When alpha-cristobalite GeO2 (+2% axial strain in the [100] direction) is calculated with DFT (r2SCAN), the total energy per atom referenced to zero strain is 0.483 meV per atom and the applied uniaxial stress (σ > 0 for tension) is 0.905 GPa. When CoIrTi6 (I4/mmm) is calculated with DFT (PBEsol), the DOS within ~0.2 eV of EF is 1.211 states/eV per atom, the electron spin polarization in an energy window around EF is -1.25 % and the largest local magnetic moment (spin contribution) is 0.679 μB. We ran hybrid DFT (HSE06) on Zn3Rh2Y (P6/mmm) and found that its lowest optical-branch frequency at the BZ center (negative for an imaginary mode) is 91.99 cm⁻¹. In the lab, Ba3Ge4 (Cmmm) at ambient pressure shows a volume of 31.12 Å³/atom (diffraction). We ran DFT (PBEsol) on Ba3Ge4 (Immm) (under 4.5 GPa) and found that its volume is 26.9 Å^3/atom. We ran DFT (LDA) on Ir2Ni2Ge3Si (Pm) (+3% biaxial strain in the (010) plane, other dimensions held) and found that its DOS within ~0.2 eV of EF is 0.343 states/eV per atom, its total energy per atom referenced to zero strain is 32.71 meV per atom and its average in-plane stress (tensile positive) is 11.39 GPa. When C9H8INO2S (P-1) (at 6 GPa) is calculated with r²SCAN+D3(BJ), the d_max from H to its first coordination shell is 1.089 Å and the dilatation ΔV/V is -20.80 %. We ran DFT (PBEsol) on Ni2HfAs2 (I4/mmm) and found that its volume is 14.6 Å^3/atom. When AlCuS2 (chalcopyrite, I-42d) is measured, the band gap is 3.49 eV. We ran B1WC on AlCuS2 (Pmn21) and found that its theoretical min. direct gap is 1.447 eV.